{"compound": "TaWN2", "space_group": "Pmn21", "method": "HSE12s+SOC", "theoretical bandgap [eV]": 0.0}
{"compound": "TiZr2S3Se3", "space_group": "P3m1", "method": "LDA+SOC", "remark": "doubtful: the gap is so narrow that the bands may be crossed or inverted", "theoretical bandgap [eV]": 0.0}
{"compound": "TaPdSi", "space_group": "P-62m", "system": "on the lattice of ZrPdSi", "method": "PBEsol", "theoretical bandgap [eV]": 0.0}
{"compound": "orthorhombic CuGeO3", "system": "-0.5% biaxial strain in the (001) plane", "method": "PBEsol+DMFT", "remark": "not the ground state", "theoretical bandgap [eV]": 3.5, "lab value": "unstrained CuGeO3 (orthorhombic chain germanate, Pmma): band gap 3.5 eV (optical absorption)"}